We ran DFT-PBE on Sr2CoWS6 in Fm-3m, no. 225 (at 8 GPa) (remark: doubtful) and found that its near-Fermi-level density of states (DOS, window half-width ≈ 0.2 eV) is 0.342 states/eV per atom and its spin polarization around the Fermi energy is 30.91 %.

When TiReS4 in P-6m2 (at 2 GPa) is calculated with rev-vdW-DF2, the relative volume change is -3.779 %.

When Ni2GeSi in Pmc21, no. 26 is calculated with DFT (LDA), the a-axis lattice constant is 3.362 Å, the lattice parameter b is 5.599 Å, the c lattice constant is 5.183 Å, the ρ is 7.424 g/cm3, the mean NN distance is 2.273 Å and the shortest center-to-vertex distance in the Si coordination polyhedron is 2.250 Å.

We ran PET-OMat-S (machine-learned potential) on ZrSi5N8 in R-3m, no. 166 and found that its Hill shear modulus is 184.7 GPa, its VRH Young's modulus is 440.6 GPa, its elastic tensor component C11 is 541.2 GPa, its elastic tensor component C12 is 111.3 GPa, its elastic tensor component C13 is 103.7 GPa and its elastic tensor component C33 is 440.5 GPa.

When fluorite-type cobalt disilicide (+1.6% biaxial strain in the (001) plane, other dimensions held) is calculated with rev-vdW-DF2, the theoretical electronic band gap is 0.00 eV.

We ran rev-vdW-DF2 on HgAsNI2 in Amm2 and found that its mean atomic volume is 32.4 Å3/atom.

We ran DFT-PBE on CaCd2As2 in P-3m1, no. 164 (-1.5% biaxial strain in the (0001) plane) and found that its lowest ω_opt(Γ) (< 0 if imaginary) is 64.47 cm-1.

When Ca2MgH4P2O10 in P-1, no. 2 (+2% biaxial strain in the (001) plane) is calculated with vdW-DF-C09, the electron effective mass m* is 0.46 m_e.

We ran PBE+D3 on dipotassium sodium hexafluoroaluminate in Fm-3m, no. 225 (+3% biaxial strain in the (110) plane) and found that its mean atomic volume is 14.5 Å3/atom. Experiment gives unstrained K2NaAlF6 (Fm-3m) a volume of 13.36 Å³/atom (diffraction).

We ran SevenNet-l3i5 (machine-learned potential) on B3P2N in Cmc21, no. 36 (remark: doubtful: it relaxed to a cell whose proportions differ from the given one's by over 8%) and found that its mean atomic volume is 9.6 Å3/atom.

We ran optB88-vdW on Mn2Ni2N in Cmmm, no. 65 (at 12 GPa) and found that its magnetic moment per atom is 1.17 μB/atom.

We ran DFT-PBE on Ba3TiO5 in I4/mcm, no. 140 (-0.5% biaxial strain in the (110) plane) and found that its theoretical electronic band gap is 2.77 eV.

When TiCo2Ag in P4/mmm, no. 123 is calculated with MACE-MPA-0 (machine-learned potential), the lowest ω_opt(Γ) (< 0 if imaginary) is 113.9 cm-1.

When HfTiZr2O8 in P-1, no. 2 (+3% biaxial strain in the (001) plane) is calculated with DFT-r2SCAN, the a-axis lattice constant is 4.945 Å, the lattice parameter b is 5.902 Å, the c lattice constant is 5.647 Å, the ρ is 5.907 g/cm3, the mean NN distance is 2.034 Å and the shortest center-to-vertex distance in the O coordination polyhedron is 1.960 Å.

When MgZn2Te3 in P3m1, no. 156 is calculated with DFT-r2SCAN, the Hill shear modulus is 19.78 GPa, the VRH Young's modulus is 51.71 GPa, the elastic tensor component C11 is 75.55 GPa, the elastic tensor component C12 is 30.49 GPa and the elastic tensor component C13 is 26.58 GPa.

We ran PBE+U on MnTlNiO4 in Imma, no. 74 and found that its formation energy from the elements is -1.46 eV atom⁻¹.

When Cs2PdF6 in Fm-3m, no. 225 (+1% uniaxial strain along [111]) is calculated with SCAN, the theoretical electronic band gap is 2.91 eV.

We ran MACE-MPA-0 (machine-learned potential) on CdB2HfO6 in R-3, no. 148 and found that its mean atomic volume is 11.2 Å3/atom.

When zinc-blende hafnium carbide in F-43m, no. 216 is calculated with DFT-PBE, the K0 is 158 GPa. In the lab, HfC (B1 NaCl, Fm-3m) shows a bulk modulus of 242 GPa (298 K).

We ran DFT-PBE on a 2D sheet of As4P3Br3 (-1.2% uniaxial strain along a shortest lattice vector) and found that its energy relative to the unstrained structure is 1.078 meV per atom and its σ2D (uniaxial, tensile positive) is -0.595 N/m.

When MnFeCo2 in Cmm2, no. 35 is calculated with optB88-vdW (remark: doubtful: it includes the strain energy of another functional's geometry), the formation energy from the elements is 0.08 eV atom⁻¹.

We ran PBE+D4 on Zn6As3BrCl2 in P31m (on the lattice of Zn6P3BrCl2) and found that its near-Fermi-level density of states (DOS, window half-width ≈ 0.4 eV) is 0.103 states/eV per atom.

We ran PET-OMat-S (machine-learned potential) on Ni3Cu in Cmmm, no. 65 and found that its mean atomic volume is 11.0 Å3/atom.

We ran DFT-PBEsol on ScAlTe2H2 in Pmm2, no. 25 and found that its formation energy from the elements is -0.41 eV atom⁻¹.